DFT results

With PBEsol, we obtain for Ti3MoN2 (titanium molybdenum nitride) in Imm2 (remark: doubtful: it includes the strain energy of another functional's geometry) a ΔH_f of -1.23 eV per atom.

With PBE, we obtain for TaMo3C4 in Pm-3m (on the lattice of TaTi3C4) a density of states within about 0.2 eV of the Fermi energy of 0.542 states/eV per atom, an isotropic shear modulus μ (Hill approximation) of 178.5 GPa, a VRH Young's modulus of 458.5 GPa, a single-crystal elastic constant C11 of 710.3 GPa, a single-crystal elastic constant C12 of 175.5 GPa and a single-crystal elastic constant C44 of 135.5 GPa.

As measured, unstrained BN (F-43m) has an electronic permittivity of 4.5. With PBE, we obtain for c-BN (uniaxial strain ε = +2.4% along [110]) a minimum optical phonon frequency ω_min at the Γ point (imaginary modes negative) of 962.2 cm⁻¹ and an ε_∞ (isotropic average) of 4.641.

With PBE, we obtain for Sc2Ge2Se5 in P-3m1 a hole eff. mass (directional harmonic avg.) of 0.643 m_0.

With optB88-vdW, we obtain for ordered NbS0.5SeTe0.5 in P3m1 a theoretical E_gap of 0.00 eV.

Calculations on HfGeSi2O8 in Imm2 (+1% biaxial strain in the (001) plane) with GLLB-SC yield a hole eff. mass (directional harmonic avg.) of 2.309 m_0.

With PBE+D3(BJ), we obtain for PbZnSSe in P3m1 (+1.5% strain along the [1-100] axis, no transverse cell relaxation) an E_strained − E_unstrained of 1.290 meV atom⁻¹ and a tension-positive uniaxial stress of 1.142 GPa.

With optB88-vdW, we obtain for ZrSSe in C2/m (uniaxial strain ε = +1.5% along [010]) a minimum optical phonon frequency ω_min at the Γ point (imaginary modes negative) of 59.47 cm⁻¹.

Calculations on AlBNAs in P-6m2 with rVV10 (remark: doubtful: it relaxed to a cell whose proportions differ from the given one's by over 8%; without LO-TO splitting) yield a highest optical phonon frequency at Γ of 932 cm⁻¹.

With HSE06@PBE, we obtain for LaAgW2O8 (lanthanum silver tungsten oxide) in C2/m (under biaxial strain of -1% in the (001) plane) a theoretical E_gap of 4.71 eV.

With PBEsol, we obtain for ordered AlP0.75As0.25 in Amm2 (uniaxial strain ε = -1.2% along [010]) a static dielectric constant ε_0 of 10.7.

Calculations on the Ti-Ga compound TiGa2 in P6/mmm with PBE yield a density of states within about 0.2 eV of the Fermi energy of 0.856 states/eV per atom, a Fermi velocity averaged over the Fermi surface of 2.639 10⁵ m/s, a spin polarization near the Fermi level of 37.03 %, a largest single-site spin moment (m_max) of 0.297 μB, an ω_p (basal plane) of 3.719 eV and a c-axis Drude plasma frequency of 4.577 eV.

Calculations on K2TiCl4Br2 in Imm2 with PET-OMAD-S (machine-learned potential) (remark: without LO-TO splitting) yield a highest optical phonon frequency at Γ of 338 cm⁻¹.

Calculations on Sc2InN3 (scandium indium nitride) in Immm (uniaxial strain ε = -1.2% along [100]) with LDA yield a theoretical E_gap of 0.99 eV.

Calculations on Ba3TaTi2O9 (barium tantalum titanium oxide) in P4/mmm with r²SCAN yield a magnetic moment of 0.05 μB per atom.

Calculations on the Fe-Co-Pd compound Fe5Co4Pd in P4/mmm with MACE-MPA-0 (machine-learned potential) (remark: without LO-TO splitting) yield a highest optical phonon frequency at Γ of 256 cm⁻¹.